Computed values

1. LaGeTaO6 (space group P-31c): GW (G0W0 from r2SCAN) computed band gap 5.70 eV
2. Ta2V3W (space group R-3m): LDA computed band gap 0.00 eV
3. inverse perovskite La3InO, 1.5 GPa: r2SCAN+SOC computed band gap 0.00 eV [measured: La3InO (perovskite, Pm-3m) at ambient pressure: band gap = 0 eV (a metal, no gap)]
4. NiAuIn4 (space group P4/mmm): r2SCAN+rVV10 computed band gap 0.00 eV
5. AlBN2 (space group Pmc2_1), ε_biax = -1.2% in the (100) plane: optPBE-vdW computed band gap 4.52 eV
6. LuPd2Ge2 (space group I4/mmm): r2SCAN computed band gap 0.00 eV
7. MgTl2S4 (space group R-3m), constrained to the MgTl2Se4 lattice: rVV10 (remark: doubtful: the gap is so narrow that the bands may be crossed or inverted) computed band gap 0.03 eV
8. Tl2SnCd2Te4 (space group C2/m): HISS+SOC computed band gap 0.95 eV
9. NbV5Sn2 (space group P-4m2): HSE06 computed band gap 0.00 eV
10. BaSbAsO6 (space group P312): mBJ computed band gap 5.08 eV
11. Ga7AlN5As3 (space group P3m1), (0001) plane strained biaxially by -4.5%, remaining dimensions unchanged: r2SCAN computed band gap 0.00 eV
12. CsO3Cl (space group R3m): LAK computed band gap 6.15 eV
13. CH4 (space group I-43m): rVV10 computed band gap 7.67 eV
14. Be2HgZnSe4 (space group Cm), +3.6% shear deformation between [100] and [010]: LDA computed band gap 0.93 eV
15. In3GaAs4 (space group P-4m2), ε_biax = +1.5% in the (110) plane: BEEF-vdW computed band gap 0.00 eV [measured: unstrained In3GaAs4 (alloy, F-43m): band gap = 0.57 eV (13 K, photoluminescence)]
16. LiHgBr3 (space group C2/m), -0.5% biaxial strain in the (001) plane: r2SCAN+rVV10 computed band gap 2.26 eV
17. WGe (space group P4/nmm): r2SCAN computed band gap 0.00 eV
18. PbSi3 (space group P-6m2): HSE06 computed band gap 0.00 eV
19. Y2IrIn (space group P4/mmm): HSE06 computed band gap 0.00 eV
20. L12 TiIr3 (space group Pm-3m): HISS+SOC computed band gap 0.00 eV
21. Ti2GaO (space group R3m): HSE06 computed band gap 0.00 eV
22. Cd4ZnS4Se (space group R3m), ε_biax = +2.4% in the (0001) plane: PBEsol+U computed band gap 0.90 eV
23. Mg2HgZn3S6 (space group P3m1): r2SCAN-L computed band gap 1.30 eV
24. wurtzite AlN (space group P63mc), +1.5% shear strain between [0001] and [1-100]: HSE06 computed band gap 5.63 eV [measured: unstrained AlN (adamantine, P63mc): band gap = 6.2 eV (300 K)]
25. LuMoO4Br (space group P-1): LDA computed band gap 1.92 eV
26. BaPt3Ag2 (space group P6/mmm), constrained to the BaPt3Cu2 lattice: HSE06 computed band gap 0.00 eV
27. KNaCa2Br6 (space group R3), constrained to the KNaSr2Br6 lattice: DD-PBE0+SOC computed band gap 7.04 eV
28. BaLa (space group Cmmm): HSE06 computed band gap 0.00 eV
29. BaAu2GaGe (space group I-4m2): mBEEF computed band gap 0.00 eV
30. Ag2MgGeTe4 (space group I-4): HSE06 computed band gap 1.15 eV
31. Sr4GeTe5 (space group I4/mmm), constrained to the Sr4SnTe5 lattice: r2SCAN computed band gap 1.34 eV
32. beta-CuCNS (space group R3m): r2SCAN computed band gap 2.38 eV [measured: band gap = 3.6 eV (beta, hexagonal (rhombohedral), powder, UV-visible absorption)]